Compound, Symmetry, System, Method, Average volume per atom [A^3/atom], observed
AgCu2Ni, "I4/mmm, #139", -, PET-OMat-S (machine-learned potential), 13.0, -
zinc-blende AlAs, F-43m, -, PET-OMat-S (machine-learned potential), 23.6, volume 22.67 Å³/atom (diffraction)
N2TaW, "P3m1, #156", -, DFT (PBEsol), 12.2, -
calcium magnesium nitride, "P-3m1, #164", (0001)-plane biaxial strain: -0.8%, DFT (PBEsol), 12.9, -
alpha-aluminium hydride, -, (0001)-plane biaxial strain: +0.75%, PET-OMat-S (machine-learned potential), 8.8, "unstrained AlH3 (Pnnm): volume 9.52 Å³/atom (293 K, diffraction)"
sodium yttrium sulfide, "R-3m, #166", -, PET-OMAD-S (machine-learned potential), 22.1, "volume 22.49 Å³/atom (302 K, diffraction)"
palladium, -, at a pressure of 10 GPa, PET-MAD-S 1.6 (machine-learned potential), 14.2, Pd (Fm-3m) at ambient pressure: volume 14.75 Å³/atom (diffraction)
cubic magnesium silicide, -, -, r2SCAN+rVV10, 21.0, volume 21.34 Å³/atom (diffraction)
rock-salt CsF, Fm-3m, -, r2SCAN meta-GGA, 27.2, volume 27.11 Å³/atom (diffraction)
cubic perovskite potassium tantalum oxide, -, -, PW91, 13.0, "volume 12.69 Å³/atom (298 K, diffraction)"
Ti2AlN, P63/mmc, -, BLYP, 13.8, -
cubic lead difluoride, -, at a pressure of 15 GPa, PET-OMAD-S (machine-learned potential), 14.8, PbF2 (Fm-3m) at ambient pressure: volume 17.38 Å³/atom (diffraction)